Within r²SCAN+rVV10, Ba4Bi3SnO12 (space group R-3) is found to have an E_f of -2.18 eV per atom.
the tantalum tungsten osmium antimonide Ta8WOsSb2 (space group P-4m2) was studied in r²SCAN+rVV10, where its E_f equals -0.17 eV per atom.
Experiment gives BaSi2 (Pnma) a formation enthalpy of -36.6 kcal/mol (298 K). Within r2SCAN meta-GGA, BaSi2 (space group I41/amd) is found to have an E_f of -0.39 eV per atom.
Within r²SCAN+rVV10, La3Sb2Te (space group Immm) is found to have an E_f of -1.67 eV per atom.
Nb7V2O10 (space group P4/mmm) was studied in r²SCAN+U, where its E_f equals -2.33 eV per atom.
Within SCAN, Ba2LaGaTeSe4 (space group Ima2) is found to have an E_f of -1.78 eV per atom.
biphenyl (C12H10) was studied in HSE06+D3, where its E_f equals -0.01 eV per atom.
Li3Ir2 (space group P63/mmc) was studied in DFT (PBEsol), where its E_f equals -0.15 eV per atom.
Hg2PoTe (space group I-42d) was studied in r²SCAN+rVV10, where its E_f equals -0.09 eV per atom.
Within r²SCAN+U, La2Mn2O7 (space group Fd-3m) is found to have an E_f of -2.75 eV per atom.
Within r2SCAN meta-GGA, the cesium lithium copper selenide Cs2LiCu5Se6 (space group P4_2/nnm) is found to have an E_f of -0.65 eV per atom.
Within HSE06 hybrid DFT, Ga3NaN3H (space group P3m1) is found to have an E_f of -0.44 eV per atom.
Be4HgTe4S (space group R3m) was studied in r2SCAN meta-GGA, where its E_f equals -0.45 eV per atom.
Within r²SCAN+rVV10, Ga3Mo4Se10S (space group P321) is found to have an E_f of -0.74 eV per atom.
BaMoO2F (space group P4/mmm) was studied in r²SCAN+U, where its E_f equals -2.72 eV per atom.
Within r2SCAN meta-GGA, the gallium oxide Ga3O4 (space group C2/m) is found to have an E_f of -1.97 eV per atom.
Within HSE06+D3, NaCuF2 (space group R-3m) is found to have an E_f of -2.02 eV per atom.
the cesium rubidium indium arsenide CsRb2InAs2 (space group Ibam) was studied in r²SCAN+rVV10, where its E_f equals -0.58 eV per atom.
Within r²SCAN+rVV10, ordered Sn0.5Si0.5 (space group P6_3mc) is found to have an E_f of 0.16 eV per atom.
the nickel silicide Ni2Si3 (space group P6_3/mmc) was studied in r2SCAN meta-GGA, where its E_f equals -0.39 eV per atom.
Within r2SCAN meta-GGA, intermetallic Co17Al15 (space group Fm-3m) is found to have an E_f of -0.48 eV per atom.
Within DFT (PBEsol), the lithium ruthenium phosphide LiRuP (space group P4/nmm) is found to have an E_f of -0.71 eV per atom.
Within r2SCAN meta-GGA, the titanium cadmium oxide Ti3CdO (space group Pm-3m) is found to have an E_f of -1.16 eV per atom.
Within r2SCAN meta-GGA, C54 TiGe2 is found to have an E_f of -0.39 eV per atom.
Ca2AsSe (space group R-3m) was studied in r2SCAN meta-GGA, where its E_f equals -1.63 eV per atom.
Within r2SCAN meta-GGA, GaSiO3 (space group P-31m) is found to have an E_f of -2.46 eV per atom.
When GeS2 (phase not stated) is measured, the formation enthalpy is -125.4 kJ/mol (298 K). GeS2 (space group C2/c) was studied in optB86b-vdW, where its E_f equals -0.33 eV per atom.
Within r2SCAN meta-GGA, the magnesium aluminum titanium nitride MgAl4Ti5N10 (space group P3m1) is found to have an E_f of -1.71 eV per atom.
Within r²SCAN+U, the copper iron gold oxide CuFe4Au3O8 (space group R-3m) is found to have an E_f of -1.13 eV per atom.
Ni4ScLuB4C2 (space group P4/mmm) was studied in r2SCAN meta-GGA, where its E_f equals -0.54 eV per atom.
Experimentally, NaNbO3 (orthorhombic perovskite, Pbcm) has a formation enthalpy of -1299 kJ/mol (powder, 298 K, oxide melt solution calorimetry with thermochemical cycle). Within r²SCANh, the sodium niobium oxide NaNbO3 (space group R-3c) is found to have an E_f of -2.74 eV per atom.
RbKBi2O6 (space group Fm-3m) was studied in r2SCAN meta-GGA, where its E_f equals -1.20 eV per atom.